Simulation summary

BrF5MnRb2 (space group I4mm, no. 107) by PBEsol+U => electron effective mass 1.28 m_e
Al2BNP2 (space group Cm, no. 8) by hybrid DFT (HSE06) => theoretical band gap 0.95 eV
Cd2CuInS4 (space group I-42m, no. 121) by DFT (PBEsol) => shear modulus (Hill average) 21.64 GPa, Young's modulus (Hill average) 58.70 GPa, elastic constant C11 83.19 GPa, elastic constant C12 59.35 GPa, elastic constant C13 60.24 GPa
Al2Se4Zn (space group I-42m, no. 121) by DFT (r2SCAN) => volume 24.0 Å³/atom [experimental value: Al2Se4Zn (I-4): volume 23.58 Å³/atom (diffraction)]
h-Al2Ti, under +4.5% shear between [100] and [001] by EAM (force field) => energy relative to the unstrained cell 7.975 meV/atom, shear stress 3.413 GPa
Al3PAs2 (space group Imm2), at 8 GPa by MN12-SX => theoretical smallest direct gap 2.250 eV
Cd5MgS4Te2 (space group P3m1) by DFT (r2SCAN) => lowest optical phonon at the zone centre (negative if imaginary) 20.28 cm⁻¹
GaNaSi (space group P63/mmc, no. 194) by mBEEF => volume 22.7 Å³/atom
CuMgO2 (space group Cmme, no. 67), under uniaxial strain of +3% in the [010] direction by mBEEF => density of states within about 0.2 eV of the Fermi level 0.262 states/eV per atom
LaPt3B (space group P4mm) by BEEF-vdW => density of states within about 0.2 eV of the Fermi level 0.143 states/eV per atom
Cd2Cs2SSe2 (space group C2/m, no. 12), (100) plane strained biaxially by -2% by hybrid DFT (HSE06) => lattice constant a 14.54 Å, lattice constant b 4.364 Å, lattice constant c 8.636 Å, density 4.811 g/cm³, mean distance to the nearest neighbour 2.797 Å, shortest distance from S to its first shell of neighbours 2.486 Å
YGaAl3N5 (space group Imm2), +0.5% biaxial strain in the (100) plane by DFT (PBEsol) => lowest optical phonon at the zone centre (negative if imaginary) 85.87 cm⁻¹, mean electronic relative permittivity 5.711, long-wavelength refractive index (mean over directions) 2.390
As5In7P2 (space group R3m, no. 160) by TASK => theoretical smallest direct gap 0.818 eV
CsFI (space group I4/mmm, no. 139) by hybrid DFT (HSE06) => formation energy -1.88 eV/atom
Cd2K2OSe2 (space group C2/m, no. 12), (010) plane strained biaxially by -1.5% by SevenNet-0 (machine-learned potential) => lowest optical phonon at the zone centre (negative if imaginary) 57.50 cm⁻¹
Cu2Ga2STe3 (space group C2, no. 5) by DFT (r2SCAN) (remark: without LO-TO splitting) => highest zone-center phonon 301 cm-1